First-principles data

PBEsol run on W3ZrSi5 (space group Cm) finished: volume = 14.8 Å³ per atom
PET-OMat-S (machine-learned potential) run on PdGe (space group P63/mmc), starting model isostructural with NiAs finished: volume = 17.3 Å³ per atom [lab value: PdGe (Pnma): volume = 15.75 Å³/atom (diffraction)]